| Formula | Symmetry | Case | Method | Remark | Result | measured |
|---|---|---|---|---|---|---|
| SrLaO4 | Cm | +1.5% biaxial strain in the (100) plane | PET-OMat-S (machine-learned potential) | - | lowest optical phonon frequency at Γ (imaginary shown as negative) 96.62 1/cm | - |
| MgCN2 | R-3m | +2% biaxial strain in the (11-20) plane | DFT-PBEsol | - | lowest optical phonon frequency at Γ (imaginary shown as negative) 234.4 1/cm; κph(300 K) perpendicular to the c axis 17.11 W m⁻¹ K⁻¹ | - |
| Pb4CoCuAg2N2 | I4/mmm | - | SevenNet-l3i5 (machine-learned potential) | - | lowest optical phonon frequency at Γ (imaginary shown as negative) -76.15 1/cm | - |
| chalcostibite CuSbS2 | Pnma | -1.2% biaxial strain in the (100) plane | DFT-PBEsol | - | lowest optical phonon frequency at Γ (imaginary shown as negative) 30.81 1/cm; average κL at 300 K 3.700 W m⁻¹ K⁻¹; mean κ_lat of the monoisotopic crystal at T = 300 K 3.715 W m⁻¹ K⁻¹ | unstrained CuSbS2 (Pnma): thermal conductivity 1.5 W/(m K) (300 K) |
| NaSnBr3 | Cmc21 | +1.5% biaxial strain in the (010) plane | r2SCAN+rVV10 | - | lowest optical phonon frequency at Γ (imaginary shown as negative) 28.24 1/cm | - |
| Ag2InGaSe2Te2 | C2 | +3% biaxial strain in the (001) plane | PET-OMAD-S+D3(BJ) (machine-learned potential) | - | lowest optical phonon frequency at Γ (imaginary shown as negative) 21.13 1/cm | - |
| LiCaRuGa₃ | R3m, rhombohedral | - | DFT-PBEsol | - | lowest optical phonon frequency at Γ (imaginary shown as negative) 107.0 1/cm | - |
| Zn₂SnGeO₆ | R3, rhombohedral | - | DFT-r2SCAN | - | lowest optical phonon frequency at Γ (imaginary shown as negative) 119.4 1/cm | - |
| SrAg₂Zn₂ | I4/mmm, tetragonal | - | SevenNet-l3i5 (machine-learned potential) | doubtful: it relaxed to a cell whose proportions differ from the given one's by over 8% | lowest optical phonon frequency at Γ (imaginary shown as negative) 61.44 1/cm | - |
| Ag₇Sn | Fm-3m, cubic | +1.5% biaxial strain in the (111) plane, other dimensions held | DFT-PBEsol | - | lowest optical phonon frequency at Γ (imaginary shown as negative) 60.99 1/cm | - |
| CsScC2S6 | R-3 | on the lattice of CsAlC2S6 | DFT-PBEsol | - | lowest optical phonon frequency at Γ (imaginary shown as negative) -56.13 1/cm | - |
| Pb₂Sn₂SeTe₃ | R3m, rhombohedral | - | DFT-PBEsol | - | lowest optical phonon frequency at Γ (imaginary shown as negative) 35.57 1/cm | - |